Calculated properties

## Ti2VSn, (110) film, about 12 Å thick (on the ordered crystal's own axes)
HISS results
theoretical band gap: 0.00 eV

## ordered KAl0.5Ga0.5Se2 (C2)
RS-DDH results
theoretical band gap: 4.05 eV

## Hf6Ta2Si2GeC (C2)
HSE06 hybrid DFT results
theoretical band gap: 0.00 eV

## hexagonal LiO
evGW@r2SCAN results
theoretical band gap: 7.13 eV
experiment: optical gap 3.0 eV (powder, 295 K, UV/Vis diffuse reflectance)